Task: estimate the r2SCAN result for La2Pt3Ga2 in Cmcm.
Answer: elastic stiffness C44 15.5 GPa, elastic stiffness C55 62.6 GPa and elastic stiffness C66 3.2 GPa

Task: estimate the r2SCAN+rVV10 result for olivine-type SnCa2S4.
Answer: elastic stiffness C11 56.4 GPa, elastic stiffness C12 32.9 GPa, elastic stiffness C13 31.7 GPa, elastic stiffness C22 63.1 GPa, elastic stiffness C23 32.9 GPa and elastic stiffness C33 92.4 GPa

Task: estimate the r2SCAN+rVV10 result for MnPt3O8 in R-3m.
Answer: elastic stiffness C11 359 GPa, elastic stiffness C12 100 GPa, elastic stiffness C13 33.6 GPa, elastic stiffness C33 57.0 GPa, elastic stiffness C44 16.8 GPa and elastic stiffness C14 3.3 GPa

Q: What does r2SCAN give for ScNb3(PO4)6 in R3?
A: The elastic stiffness C11 is 149 GPa, the elastic stiffness C12 is 42.3 GPa, the elastic stiffness C13 is 50.0 GPa, the elastic stiffness C33 is 64.9 GPa, the elastic stiffness C44 is 51.6 GPa and the elastic stiffness C14 is -12.0 GPa.

Task: estimate the r2SCAN result for LiSiB6 in Cmce, orthorhombic.
Answer: elastic stiffness C11 371 GPa, elastic stiffness C12 55.5 GPa, elastic stiffness C13 52.5 GPa, elastic stiffness C22 367 GPa, elastic stiffness C23 46.8 GPa and elastic stiffness C33 478 GPa

Task: estimate the r2SCAN+rVV10 result for SiTe2 in P21/c.
Answer: elastic stiffness C46 0.4 GPa

Q: What does r2SCAN+U give for V3O5 in P-1, triclinic?
A: The elastic stiffness C44 is 88.6 GPa, the elastic stiffness C55 is 93.4 GPa, the elastic stiffness C66 is 94.5 GPa, the elastic stiffness C14 is 5.8 GPa, the elastic stiffness C15 is 1.9 GPa and the elastic stiffness C16 is 1.1 GPa.

Q: What does r2SCAN give for CsCl-type AgY?
A: The elastic stiffness C11 is 106 GPa, the elastic stiffness C12 is 55.7 GPa and the elastic stiffness C44 is 34.5 GPa.
In the lab, AgY (Pm-3m) shows a C11 of 102.4 GPa (300 K, experiment quoted from Morris et al. 2004), a C12 of 54 GPa (300 K, experiment quoted from Morris et al. 2004) and a C44 of 37.2 GPa (300 K, experiment quoted from Morris et al. 2004).

Task: estimate the r2SCAN result for Cu2MgCa2 in Immm, orthorhombic.
Answer: elastic stiffness C11 64.4 GPa, elastic stiffness C12 38.1 GPa, elastic stiffness C13 36.8 GPa, elastic stiffness C22 67.6 GPa, elastic stiffness C23 24.5 GPa and elastic stiffness C33 53.9 GPa

Q: What does r2SCAN give for FeMnLaSi2 in I-4m2, tetragonal?
A: The elastic stiffness C11 is 168 GPa, the elastic stiffness C12 is 40.8 GPa, the elastic stiffness C13 is 61.2 GPa, the elastic stiffness C33 is 165 GPa, the elastic stiffness C44 is 91.0 GPa and the elastic stiffness C66 is 76.1 GPa.

Q: What does r2SCAN give for AuGe2SiP4 in Fmm2, orthorhombic?
A: The elastic stiffness C11 is 120 GPa, the elastic stiffness C12 is 56.0 GPa, the elastic stiffness C13 is 45.3 GPa, the elastic stiffness C22 is 160 GPa, the elastic stiffness C23 is 78.2 GPa and the elastic stiffness C33 is 99.3 GPa.

Q: What does r2SCAN+rVV10 give for Sr3P4 in Fdd2?
A: The elastic stiffness C44 is 31.9 GPa, the elastic stiffness C55 is 27.9 GPa and the elastic stiffness C66 is 33.2 GPa.

Task: estimate the r2SCAN result for Ti3VS6 in R-3.
Answer: elastic stiffness C11 155 GPa, elastic stiffness C12 27.1 GPa, elastic stiffness C13 35.5 GPa, elastic stiffness C33 118 GPa, elastic stiffness C44 55.3 GPa and elastic stiffness C14 -2.3 GPa

Task: estimate the r2SCAN+rVV10 result for C2H2KN5O2 in P21/c, monoclinic.
Answer: elastic stiffness C44 13.1 GPa, elastic stiffness C55 10.5 GPa, elastic stiffness C66 8.7 GPa, elastic stiffness C15 1.7 GPa, elastic stiffness C25 -2.2 GPa and elastic stiffness C35 0.3 GPa

Q: What does r2SCAN give for V2Nb in P63/mmc, hexagonal?
A: The elastic stiffness C11 is 265 GPa, the elastic stiffness C12 is 160 GPa, the elastic stiffness C13 is 164 GPa, the elastic stiffness C33 is 259 GPa and the elastic stiffness C44 is 37.0 GPa.

Q: What does r2SCAN give for Ir2MoNb in P4/mmm, tetragonal?
A: The elastic stiffness C11 is 410 GPa, the elastic stiffness C12 is 267 GPa, the elastic stiffness C13 is 218 GPa, the elastic stiffness C33 is 503 GPa, the elastic stiffness C44 is 179 GPa and the elastic stiffness C66 is 225 GPa.